First-principles data

crystal, symmetry, case, method, result, expt.
Mo6GaSi (molybdenum gallium silicide), Pm-3, "point defect Al(Si), 1 of 4 replaced", r2SCAN, lattice parameter a 4.920 Å; average nearest-neighbor distance at the 12-coordinate dopant site 2.764 Å; per-atom volume change ΔV/V0 0.498 %, -
Hf2Ti6C5 (hafnium titanium carbide), Cm, -, r2SCAN, lattice parameter a 10.78 Å; cell parameter along the b axis 6.207 Å; c-axis length 6.175 Å, -
YScGa, Pnma, -, r2SCAN, lattice parameter a 7.655 Å; cell parameter along the b axis 4.528 Å; c-axis length 8.218 Å; mass per unit volume 4.747 g/cm^3; mean distance to the closest neighbouring atom 2.861 Å; minimum distance between any two atoms 2.771 Å, -
Ba-In-Sn compound Ba5In2Sn, Fmmm, -, r2SCAN, lattice parameter a 12.74 Å; cell parameter along the b axis 12.74 Å; c-axis length 17.54 Å, -
Fe3Ge (iron germanide), Fm-3m, "point defect Al(Fe) (next to 8 Fe), 1 of 24 replaced", r2SCAN, lattice parameter a 5.773 Å; average nearest-neighbor distance at the 8-coordinate dopant site 2.479 Å; per-atom volume change ΔV/V0 1.089 %, -
ZnTe, P6422, "Sn substituting for Te, 1 in 12", PBEsol, lattice parameter a 4.281 Å; c-axis length 9.489 Å; average nearest-neighbor distance at the 4-coordinate dopant site 2.622 Å; per-atom volume change ΔV/V0 -0.015 %, -
SnGeSi2O8, Pm, "point defect N(O) (site 2 of 8), dopant: N, 6.25%", r2SCAN, lattice parameter a 4.378 Å; cell parameter along the b axis 2.872 Å; c-axis length 8.870 Å; average nearest-neighbor distance at the 3-coordinate dopant site 1.855 Å; per-atom volume change ΔV/V0 0.939 %, -
Ga4PAs2Sb, Pm, -, r2SCAN, lattice parameter a 7.020 Å; cell parameter along the b axis 4.050 Å; c-axis length 7.026 Å, -
Ti-Ni-Cu compound TiNi2Cu, P4/mmm, -, r2SCAN, lattice parameter a 3.040 Å; c-axis length 5.195 Å, -
Pb3SSe2, C2/m, -, HSE06, lattice parameter a 7.476 Å; cell parameter along the b axis 12.95 Å; c-axis length 4.311 Å; mass per unit volume 7.903 g/cm^3; mean distance to the closest neighbouring atom 3.025 Å; mean interatomic distance between selenium and its 6 nearest neighbouring atoms 3.071 Å, -
Sc-Ni-Cu compound Sc2Ni5Cu5, Pmmm, "point defect Ti(Sc) (next to 10 Cu and 8 Ni), 1 of 4 replaced", r2SCAN, lattice parameter a 3.935 Å; cell parameter along the b axis 4.769 Å; c-axis length 8.221 Å; average nearest-neighbor distance at the 18-coordinate dopant site 2.960 Å; per-atom volume change ΔV/V0 -1.108 %, -
Co-Pt-Al compound CoPt2Al, I4/mmm, -, PBEsol, lattice parameter a 3.874 Å; c-axis length 7.198 Å, -
NaAuGe (sodium gold germanide), Imm2, -, r2SCAN, lattice parameter a 4.429 Å; cell parameter along the b axis 7.228 Å; c-axis length 7.550 Å, "a = 4.422, b = 7.238, c = 7.531 Å (single crystal, single-crystal X-ray diffraction, on the paper's own axes)"
MgHg4S4Se, Imm2, -, r2SCAN, lattice parameter a 4.204 Å; cell parameter along the b axis 4.205 Å; c-axis length 29.46 Å; mass per unit volume 6.593 g/cm^3; mean distance to the closest neighbouring atom 2.548 Å; mean interatomic distance between magnesium and its 4 nearest neighbouring atoms 2.460 Å, -
MoCu3Se4, P-43m, "Cl substituting for Se, 1 in 16", r2SCAN, lattice parameter a 5.604 Å; average nearest-neighbor distance at the 4-coordinate dopant site 2.570 Å; per-atom volume change ΔV/V0 -0.111 %, -
Fr-Bi compound Fr3Bi, I4/mmm, -, HSE06, lattice parameter a 9.624 Å; mass per unit volume 6.542 g/cm^3; mean distance to the closest neighbouring atom 4.167 Å; mean interatomic distance between bismuth and its 8 nearest neighbouring atoms 4.167 Å, -